Computed values

## LaScAl2O6 in R32
WC results
hole mass (harmonic mean over directions): 0.984 m_e

## YScAl2N4 in Pmm2, -1% biaxial strain in the (001) plane
LDA results
hole mass (harmonic mean over directions): 0.425 m_e

## LaPt3Ga2 in P6/mmm, +3% biaxial strain in the (0001) plane
r²SCAN results
density of states within about 0.2 eV of the Fermi level: 0.396 states/eV per atom
energy relative to the unstrained cell: 25.49 meV/atom
mean in-plane stress, positive in tension: 7.037 GPa

## CaCu5-type YCu5
PW91 results
density of states at the Fermi level: 0.524 states/eV per atom

## Al2PSb in P3m1, -1.5% uniaxial strain along [11-20]
PET-OMAD-S+D3(BJ) (machine-learned potential) results
volume: 23.6 Å³ per atom

## zirconium triselenide (ZrSe3), 2D sheet, +1.6% biaxial strain in its plane
PBEsol results
mean distance to the nearest neighbour: 2.551 Å
height between the outermost atoms: 6.081 Å
shortest distance from Zr to its first shell of neighbours: 2.732 Å
longest distance from Zr to its first shell of neighbours: 2.875 Å

## GeTiN2 in R-3m, at 15 GPa
WC results
mean Fermi velocity: 3.177 10⁵ m/s

## diopside (calcium magnesium disilicate) in C2/c
r²SCAN results
volume: 11.0 Å³ per atom
experiment: volume 10.98 Å³/atom (diffraction)

## lithium indium ditelluride (LiInTe2) in R-3m
SevenNet-l3i5 (machine-learned potential) results
energy of formation: -0.53 eV per atom

## ordered Hg0.25Zn0.75S in P-4m2, +2.4% biaxial strain in the (001) plane
Stillinger-Weber (force field) results
remark: without LO-TO splitting
top optical phonon: 448 cm⁻¹

## HfNbSe4, 2D sheet
SCAN results
remark: doubtful
density of states within about 0.2 eV of the Fermi level: 0.369 states/eV per atom

## HfNiSi2 in Pmn21, +0.5% biaxial strain in the (001) plane
PBEsol results
longest distance from Ni to its first shell of neighbours: 2.577 Å
strain normal to the (001) plane: -0.394 %

## ordered GaTe0.5Se0.5 in R3m, -1.5% biaxial strain in the (0001) plane
MACE-MPA-0+D3(BJ) (machine-learned potential) results
energy relative to the unstrained cell: 3.225 meV/atom
mean in-plane stress, positive in tension: -1.298 GPa

## ordered Sn1.5Ge0.5SiN4 in Pm, -2% uniaxial strain along [001]
PBE results
remark: doubtful
hole mass (harmonic mean over directions): 4.275 m_e

## γ-titanium monoaluminide in P4/mmm
r²SCAN results
energy of formation: -0.45 eV per atom
experiment: formation enthalpy -72.7 kJ/mol

## NaVAs2O7 in C2
PBE+U results
largest spin moment on one atom: 1.880 μB